SCAN predicts that a (110) slab of rock-salt YN (6.9 Å thick film) has an IP of 2.95 eV.
DFT-PBEsol gives a (11-20) slab of scandium zinc aluminum oxide ScZnAlO4 [R3m] (4.8 Å thick film) an IP of 5.78 eV.
DFT-PBEsol predicts that a (001) slab of aluminum tantalum oxide AlTaO4 [P2/c] (4.9 Å thick film) has an IP of 6.81 eV.
DFT-HSE06 gives a (11-20) slab of ordered Ge0.75Si0.25 [P3m1] (H-passivated thin film, t = 11.8 Å) an IP of 4.79 eV.
DFT (LDA) predicts that a (110) slab of zinc-blende HfC (7.1 Å thick film) has an IP of 3.65 eV.
DFT (LDA) gives a sheet of MoSSe [P63mc] (1 layer) (remark: doubtful) an IP of 5.36 eV.
DFT-r2SCAN gives a (010) slab of cesium oxide CsO [Immm] (12.7 Å thick film) an IP of 2.36 eV.
DFT-PBEsol predicts that a (111) slab of cuprite (Cu2O) (9.8 Å thick film) has an IP of 4.86 eV. Measurements on the (111) surface of Cu2O (Pn-3m) find an ionisation energy of 5.54 eV (cuprite, simple cubic, (111) face, 300 K, photoemission with 6 eV laser light).